{"compound": "tetragonal CaCdO2", "space_group": "P4/mmm", "method": "r2SCAN", "mean density of states in a window of roughly ±0.4 eV centred on E_F [states/eV per atom]": 0.065}
{"compound": "tetragonal La2Mg5Y (110) surface", "space_group": "I4/mmm", "system": "10.3 Å thick film", "method": "HSE06", "theoretical E_g [eV]": 0.00}
{"compound": "orthorhombic STeW", "space_group": "Imm2", "system": "isolated sheet, N = 2 layers", "method": "HSE06+D3(BJ)", "ionization energy [eV]": 5.13}
{"compound": "Hf2S6Sn", "system": "neutral Hf-site vacancy in a sheet, 36-atom supercell", "method": "r2SCAN", "E_vac − E_CBM [eV]": 5.61}
{"compound": "AgZn2GaO4", "space_group": "I-42m", "system": "(100) surface, 12.0 Å film", "method": "HSE06", "E_vac − E_CBM [eV]": 5.84}
{"compound": "tetragonal As2SbSn4 (101) surface", "space_group": "I-42m", "system": "15.7 Å thick film", "method": "r2SCAN", "mean NN distance [Å]": 2.725, "z_max − z_min of the slab's atomic positions [Å]": 14.87, "minimum interatomic distance [Å]": 2.648}
{"compound": "tetragonal Cr4Mo5", "space_group": "I4/mmm", "system": "neutral Mo-site vacancy (8-fold site), 27-site supercell, μ_Cr at the Cr-rich limit", "method": "PBEsol", "remark": "doubtful", "formation enthalpy [eV]": 2.64}
{"compound": "Zr3HfTi2Pd6", "space_group": "Cmmm", "method": "PBEsol", "theoretical E_g [eV]": 0.00}
{"compound": "La4Fe4Si5Ge3", "space_group": "Cm", "method": "HSE06", "theoretical E_g [eV]": 0.00}
{"compound": "Sn4S5", "space_group": "I4/m", "system": "neutral H interstitial, 36-atom cell", "method": "WC", "mean density of states in a window of roughly ±0.4 eV centred on E_F [states/eV per atom]": 0.375}
{"compound": "tetragonal ordered ZnS0.5Te0.5", "space_group": "I-42d", "experiment": "ZnS0.5Te0.5 (alloy): band gap 2.36 eV", "method": "HSE06", "theoretical E_g [eV]": 2.42}
{"compound": "Y8Sb3PTe4", "space_group": "R-3m", "method": "r2SCAN", "cell parameter a [Å]": 8.647, "cell length c [Å]": 21.37}
{"compound": "tetragonal In3Sc2", "space_group": "P4/m", "method": "PBEsol", "theoretical E_g [eV]": 0.00}
{"compound": "tetragonal AlGa2Ta (100) surface", "space_group": "I4/mmm", "system": "15.2 Å thick film", "method": "MS-B86bl", "workfunction [eV]": 4.16}
{"compound": "hexagonal CoNiRu2 (11-20) surface", "space_group": "P-6m2", "system": "6.5 Å thick film", "method": "PBEsol", "specific surface energy [J/m^2]": 3.17}
{"compound": "trigonal Sc3YZn8", "space_group": "P3m1", "system": "neutral Y-on-Zn antisite defect (site 4 of 4), 36-atom cell, chemical potentials of the pure elements", "method": "HSE06", "remark": "doubtful: it includes the strain energy of another functional's geometry", "formation enthalpy [eV]": 1.92}
{"compound": "monoclinic AgGaSr2", "space_group": "P2_1/m", "system": "neutral Ga-site vacancy, 32-atom cell, chemical potentials of the pure elements", "method": "HSE06", "remark": "doubtful: it includes the strain energy of another functional's geometry", "formation enthalpy [eV]": 1.02}
{"compound": "rhombohedral Ag6Au7", "space_group": "R-3m", "system": "Pb substitutional on Ag (16-fold site), on 1 of 24 sublattice sites", "method": "r2SCAN+rVV10", "energy of substitution [eV]": -0.01}
{"compound": "Y3CoAl3Sn2", "space_group": "P31m", "system": "neutral Al vacancy, 27-atom cell", "method": "HSE06", "mean density of states in a window of roughly ±0.4 eV centred on E_F [states/eV per atom]": 0.288}
{"compound": "orthorhombic Bi2OS2", "space_group": "Cmme", "system": "I substitutional on S (4-fold site), on 1 of 12 sublattice sites", "experiment": "undoped Bi2OS2 (tetragonal layered, CeOBiS2 type, P4/nmm): band gap 0.99 eV (powder, diffuse reflectance)", "method": "HSE06+D3(BJ)", "theoretical widest DOS gap near the Fermi level E_F [eV]": 1.257, "theoretical HOMO-LUMO energy gap ΔE_HL [eV]": 0.000}
{"compound": "chalcopyrite ZnSiAs2", "space_group": "I-42d", "system": "Be substituting for Si, 1 in 8", "experiment": "undoped ZnSiAs2 (I-42d): band gap 1.74 eV (experimental pseudodirect gap quoted from Landolt-Börnstein)", "method": "HSE06", "theoretical widest DOS gap near the Fermi level E_F [eV]": 1.701, "theoretical HOMO-LUMO energy gap ΔE_HL [eV]": 0.000}
{"compound": "CuInTe2", "space_group": "I-42d", "system": "Ge substituting for Cu, 1 in 8", "experiment": "undoped CuInTe2 (I-42d): band gap 1.0 eV", "method": "HSE06", "theoretical widest DOS gap near the Fermi level E_F [eV]": 0.632, "theoretical HOMO-LUMO energy gap ΔE_HL [eV]": 0.000}
{"compound": "rhombohedral AlSbTeZn", "space_group": "R3m", "method": "r2SCAN", "cell volume per atom [A^3/atom]": 29.1}
{"compound": "monoclinic Cl6MgV2", "space_group": "C2/m", "system": "neutral vanadium-site vacancy, 27-atom supercell", "method": "LC-ωPBE", "remark": "not the ground state; doubtful", "theoretical widest DOS gap near the Fermi level E_F [eV]": 5.712, "theoretical HOMO-LUMO energy gap ΔE_HL [eV]": 5.712}